* Fe₃AuAlB₇ (Pm, #6): DFT (PBEsol) theoretical density 7.008 g cm⁻³, mean nearest-neighbour distance 1.930 angstrom, lattice constant a 3.729 angstrom, b-axis length 2.822 angstrom, c 10.53 angstrom, lattice angle β of the conventional cell 92.54 degrees
* Ag₆ZnSn (Pmm2, #25), under 5 GPa: r2SCAN meta-GGA lattice constant a 4.658 angstrom, b-axis length 5.816 angstrom, c 4.986 angstrom, theoretical density 10.22 g cm⁻³, mean nearest-neighbour distance 2.833 angstrom, shortest Ag–neighbor distance in the first coordination shell 2.809 angstrom
* Si₂CSn (Pmm2, #25): optB88-vdW volume per atom 18 Å³ per atom
* KCuO (F4̄3m, #216): MACE-MPA-0 (machine-learned potential) volume per atom 17 Å³ per atom; vs expt.: KCuO (I-4m2): volume 19.82 Å³/atom (diffraction)